Benchmark for C8H12 (C2/c)

Volume: calculated: rVV10 7.945 Å³/atom; r2SCAN+D3(BJ) 8.049 Å³/atom; HSE06+D3(BJ) 8.361 Å³/atom; PET-MAD-S 1.6+D3(BJ) (machine-learned potential) 7.981 Å³/atom | measured: 8.51 Å³/atom (103 K, diffraction); 7.89 Å³/atom (133 K, diffraction)